Simulation summary

* CdCaO2 (No. 123): DFT-PBEsol density 5.814 g/cm³, average distance from each atom to its closest neighbor 2.358 angstrom, unit cell dimension a 3.343 angstrom, lattice parameter c 4.716 angstrom, average Ca-site bond length (6 nearest neighbors) 2.362 angstrom
* HfZrO4 (P21/m), -1.2% biaxial strain in the (010) plane: DFT-PBE E_strained − E_unstrained 2.949 meV/atom, average in-plane stress (tensile positive) -3.395 GPa
* Sn2GeSe6, freestanding sheet, biaxially strained in plane by +6%: TPSS electron affinity (EA) 5.65 eV
* cubic CdKF3: DFT-r2SCAN theoretical smallest direct gap 5.716 eV
* Ga3Ni12V (No. 123): DFT-PBE highest spin magnetic moment among all atomic sites 0.260 μB
* CrCl3, freestanding sheet: HSEsol theoretical Eg 4.07 eV
* MgO, under biaxial strain of +2.4% in the (001) plane: DFT-PBE E_strained − E_unstrained 9.138 meV/atom, average in-plane stress (tensile positive) 6.279 GPa
* NbWS3Se, freestanding sheet, uniaxial strain of +1.5% in the sheet plane, transverse to the shortest primitive vector: DFT-r2SCAN theoretical Eg 0.00 eV
* Bi2MnSr (No. 129): revPBE magnetic moment 0.00 μB per atom
* MoN (No. 186), under 8 GPa: CHGNet 0.3.0 (machine-learned potential) (remark: without LO-TO splitting) ω_max(Γ) 602 cm^-1
* PtZrSi (No. 216): DFT-PBEsol lowest zone-centre optic mode frequency (negative when imaginary) 213.7 cm^-1, ε∞ (isotropic average) 16.15, polarization-averaged long-wavelength refractive index 4.019, extraordinary minus ordinary refractive index 0.000
* In2CS (No. 160): r2SCAN+rVV10 atomic volume 20.7 A^3/atom
* InCuAu (No. 156): MACE-MPA-0 (machine-learned potential) atomic volume 18.1 A^3/atom
* MnTl5F9 (No. 26): PBE+U atomic volume 20.2 A^3/atom
* TiZrS4 (No. 164), under biaxial strain of -1.2% in the (0001) plane: PBE+D3(BJ) (remark: without LO-TO splitting) ω_max(Γ) 378 cm^-1
* WSnO5 (No. 6), under biaxial strain of -1.5% in the (001) plane: SevenNet-0 (machine-learned potential) atomic volume 13.9 A^3/atom
* InPd2Ge (No. 31): MS2 DOS within ~0.2 eV of EF 0.312 states/eV per atom
* TaTiBa2O6 (No. 123), under biaxial strain of -2% in the (100) plane: PET-OMat-S (machine-learned potential) atomic volume 13.3 A^3/atom
* SrBaNBr (No. 160), -1.2% axial strain in the [0001] direction: DFT-PBEsol conduction-band effective mass 0.55 m0
* WTeO3Se3 (Cmm2), at 3 GPa: DFT-PBE DOS within ~0.2 eV of EF 0.648 states/eV per atom
* cuprite (Cu2O), +3% axial strain in the [111] direction: GW (G0W0@PBE) (remark: doubtful: the result may have an error that comes from the set-up or the analysis) theoretical smallest direct gap 1.041 eV [observed: unstrained Cu2O (cuprite, Pn-3m): band gap = 2.2 eV]
* Ta2ScY5O14 (No. 12): SevenNet-l3i5 (machine-learned potential) (remark: without LO-TO splitting) ω_max(Γ) 916 cm^-1
* NiCoGeSi (No. 4), +2% (001) biaxial strain, out-of-plane dimension fixed: revPBE DOS within ~0.2 eV of EF 0.524 states/eV per atom
* As2Sn2O7 (No. 227): DFT-r2SCAN hole conductivity effective mass (directional harmonic mean) 2.977 m0
* Y2C3 (No. 220): LAK DOS within ~0.4 eV of EF 0.317 states/eV per atom
* 1T-NbTe2 (No. 164): PBE+D3(BJ) N(EF) 0.654 states/eV per atom, avg. Fermi velocity vF 4.706 10⁵ m/s
* Ti2SrBaO6 (No. 99): DFT-PBEsol conduction-band effective mass 0.56 m0
* PbAl2Mn2Si (No. 99): DFT (LDA) atomic volume 15.4 A^3/atom
* CsCl-type CdLa (No. 221): r2SCAN+rVV10 atomic volume 29.9 A^3/atom [observed: volume = 29.66 Å³/atom (diffraction)]
* Mo2W2S3Se5 (No. 8), +2% (100) biaxial strain, out-of-plane dimension fixed: optB88-vdW hole conductivity effective mass (directional harmonic mean) 0.780 m0
* NiGe (No. 216): DFT-PBE DOS within ~0.2 eV of EF 0.545 states/eV per atom, avg. Fermi velocity vF 7.597 10⁵ m/s, structural energy difference relative to the Pnma form 578.9 meV/atom
* In3GaAs4 (R3m), +2.4% uniaxial strain along [0001]: PET-OMAD-S (machine-learned potential) atomic volume 27.3 A^3/atom